Computed values

TM gives SrPbSb2O4Cl2 (Amm2) an average volume per atom of 18.5 Å3/atom.

SevenNet-l3i5 (machine-learned potential) gives strontiofluorite (SrF2) an average volume per atom of 16.8 Å3/atom. In the lab, it shows a volume of 15.54 Å³/atom (diffraction).

r2SCAN gives VTiSiC3 (P3m1) (shear strain of +3.6% between the [11-20] and [1-100] directions) a nearest-neighbor distance averaged over all atoms of 1.918 Å, a shortest Ti–neighbor distance in the first coordination shell of 1.992 Å and a first-shell Ti bond distance (max.) of 2.112 Å.

rev-vdW-DF2 gives SnTe (Cmc21) a heat of formation of -0.28 eV atom⁻¹. In experiments on SnTe (Fm-3m), the formation enthalpy is -60.7 kJ/mol (298 K).

r2SCAN predicts that hcp Zn (P63/mmc) (initially HCP) has a lattice parameter a of 2.619 Å, a cell parameter along the c axis of 4.834 Å, a D_calc of 7.563 g/cm^3, a nearest-neighbor distance averaged over all atoms of 2.619 Å and a shortest Zn–X distance (X any atom) of 2.619 Å. As measured, it has a = 2.665, c = 4.947 Å (hcp, 298 K) and a density of 7.14 g/cm³ (hexagonal close-packed).

TM gives Zr3TiTa4Si4 (Amm2) a calculated energy gap of 0.00 eV.

MACE-MPA-0 (machine-learned potential) predicts that IrPdGe4 (P4/mmm) has a K_0 of 115 GPa.

r2SCAN gives ordered Ga0.75Al0.25P0.5Sb0.5 (R3m) a lattice parameter a of 4.110 Å, a cell parameter along the c axis of 40.30 Å, a D_calc of 4.576 g/cm^3, a nearest-neighbor distance averaged over all atoms of 2.458 Å, a shortest Ga–neighbor distance in the first coordination shell of 2.367 Å and a first-shell Ga bond distance (max.) of 2.652 Å.

LDA predicts that TiCo3Ga4 (P4/mmm) has an average DOS within approximately ±0.2 eV of the Fermi level of 0.501 states/eV per atom.

PBEsol predicts that Rb3BiSe4 (I-43m) (remark: without LO-TO splitting) has a highest phonon wavenumber at q = 0 (without LO–TO splitting) of 193 cm-1.

PBEsol gives YRu2GeP (I4mm) a bulk resistivity at room temperature of 13.5 μΩ cm.

r2SCAN gives ScGe2NbO6 (Amm2) (remark: without LO-TO splitting) a highest phonon wavenumber at q = 0 (without LO–TO splitting) of 755 cm-1.

r2SCAN gives MnP-type PdSi (ε_biax = -1% in the (001) plane) a calculated energy gap of 0.00 eV. In the lab, unstrained PdSi (B31, Pnma) shows a band gap of 0 eV (a metal, no gap).

PET-MAD-S 1.6 (machine-learned potential) predicts that Mg5ZnS2Te4 (P3m1) has an average volume per atom of 28.9 Å3/atom.

HSE06 gives ordered GeS0.5SeTe0.5 (P3m1) (at the lattice parameters of Zr2SSe2Te) a calculated energy gap of 0.00 eV.

PET-OMat-S (machine-learned potential) predicts that CrP2 (P63/mmc) has a lowest Γ-point phonon frequency excluding acoustic modes (imaginary reported as negative) of 119.1 cm-1.